Calculations on Sr4Ba2As3O2 (I4/mmm, No. 139) with r²SCAN+rVV10 yield an atomic volume of 28.1 A^3/atom.

Calculations on AgPdSe2 (R-3m) with r2SCAN yield an atomic volume of 19.6 A^3/atom.

Calculations on Na3PaSe4 (Cmmm) with r²SCAN+rVV10 yield an atomic volume of 25.4 A^3/atom.

Calculations on K2FrF3 (P-3m1, No. 164) with r2SCAN yield an atomic volume of 22.0 A^3/atom.

With r2SCAN, we obtain for AlAu2EuSi (P4/nmm, No. 129) an atomic volume of 19.8 A^3/atom.

Calculations on LaSrAsTe (R3m, No. 160) with r²SCAN+rVV10 yield an atomic volume of 33.1 A^3/atom.

Calculations on TiCs2P4O13 (P-1, No. 2) with r2SCAN yield an atomic volume of 16.0 A^3/atom. Experimentally, it has a volume of 15.60 Å³/atom (diffraction).

With r2SCAN, we obtain for Ir2NiSc (P4/mmm, No. 123) an atomic volume of 14.2 A^3/atom.

Calculations on GaTl5Cl6 (C2/m, No. 12) with r²SCAN+rVV10 yield an atomic volume of 31.2 A^3/atom.

With r2SCAN, we obtain for InPtPdSc (F-43m, No. 216) an atomic volume of 17.4 A^3/atom.

Calculations on ScCe2Cs2S6 (C2/m, No. 12) with r²SCAN+rVV10 yield an atomic volume of 31.0 A^3/atom.

Calculations on RhPtBi4 (P21/c) with r²SCAN+rVV10 yield an atomic volume of 24.8 A^3/atom.

Calculations on SrIrAl4 (Pmma) with r2SCAN yield an atomic volume of 19.9 A^3/atom.

With r²SCAN+rVV10, we obtain for Y3Zr3RuBi2 (P-62m) an atomic volume of 25.4 A^3/atom.

Calculations on Bi6ZnO20As4 (P1, No. 1) with r2SCAN yield an atomic volume of 14.3 A^3/atom.

Calculations on Ga3Ni4Hf (P4/mmm, No. 123) with r2SCAN yield an atomic volume of 12.9 A^3/atom.

Calculations on K4Cu3H2As4O16 (P21/c, No. 14) with r²SCAN+U yield an atomic volume of 13.9 A^3/atom.

With r2SCAN, we obtain for Sc4Sb2AsS (P2/m, No. 10) an atomic volume of 22.1 A^3/atom.

Calculations on TiSc2NiO6 (R3, No. 146) with r²SCAN+U yield an atomic volume of 10.9 A^3/atom.

With r²SCAN+rVV10, we obtain for C11H14Cl3NO3 (P21) an atomic volume of 10.9 A^3/atom.

With r2SCAN, we obtain for Sn3ZnNi4Ca2 (P-4m2, No. 115) an atomic volume of 18.9 A^3/atom.

With r²SCAN+rVV10, we obtain for C10H20I2N2O2Si2 (P21/c, No. 14) an atomic volume of 10.9 A^3/atom.

Calculations on RuCoNaCl6 (C2, No. 5) with r²SCAN+U yield an atomic volume of 22.8 A^3/atom.

Calculations on FeY4Te (Pnma, No. 62) with r2SCAN yield an atomic volume of 27.0 A^3/atom.